Calculated properties

cubic perovskite TiLaO3
functional: PET-OMat-S (machine-learned potential)
cell volume per atom: 12.4 Å^3/atom
expt.: volume 12.05 Å³/atom (diffraction)

CsTlHfF6 (space group P3m1)
functional: GW (G0W0 from PBE)
theoretical band gap: 8.81 eV

cubic GaAlCo2 (space group Fm-3m, cubic), keeping the Co2MnGa lattice
functional: DFT (PBEsol)
net magnetic moment μ: 0.00 μ_B/atom

Ti3Nb2Cr3N8 (space group Pm)
functional: SevenNet-0 (machine-learned potential)
cell volume per atom: 9.8 Å^3/atom

orthorhombic Sn2AlPtLa2 (space group Imm2, orthorhombic), +1.6% biaxial strain parallel to (001)
functional: SevenNet-l3i5 (machine-learned potential)
elastic strain energy: 2.899 meV atom⁻¹
mean in-plane stress σ_∥ (positive = tensile): 1.038 GPa

orthorhombic TiPbO3 (space group Amm2, orthorhombic), +2% biaxial strain in (001), no Poisson relaxation
functional: GW (G0W0 from PBE)
theoretical direct gap E_g,dir: 4.303 eV

cubic PbCsBr3 (space group Pm-3m, cubic), under +0.75% shear between [001] and [110]
functional: LAK
CBM effective mass: 0.26 m_0

Sn3S2Se4, 2D slab
functional: optB88-vdW
theoretical band gap: 0.81 eV

fluorite-type In2Au
functional: PET-MAD-S 1.6 (machine-learned potential)
cell volume per atom: 23.7 Å^3/atom
expt.: volume 22.91 Å³/atom (diffraction)

In3Al2As5 (space group I-4m2), on the lattice of In3Al2P5
functional: DFT (PBEsol)
CBM effective mass: 0.09 m_0

cubic TaAgO3 (space group Pm-3m, cubic), keeping the KTaO3 lattice
functional: DFT (PBE)
hole conductivity effective mass (directional harmonic mean): 1.696 m_0

trigonal Nb3ZrC2N2 (space group P-3m1, trigonal), ordered P-3m1 structure with 12% unlike-atom pairs
functional: DFT (r2SCAN)
near-Fermi-level density of states (DOS, window half-width ≈ 0.4 eV): 0.364 states/eV per atom
ΔE vs. P3m1 order: 21.64 meV atom⁻¹

zinc blende SiC
functional: PBE+D3
cell volume per atom: 10.4 Å^3/atom
expt.: volume 10.35 Å³/atom (diffraction)

ZrN (space group P63/mmc)
functional: DFT (LDA)
cell volume per atom: 11.6 Å^3/atom
expt.: ZrN (Fm-3m): volume 11.99 Å³/atom (diffraction)

GaAl2N3 (space group I-4m2)
functional: DFT (PBEsol)
static ε_r: 9.0

tetragonal HfAl2PbO6 (space group P4/mmm, tetragonal), at 2 GPa
functional: RPBE
CBM effective mass: 0.51 m_0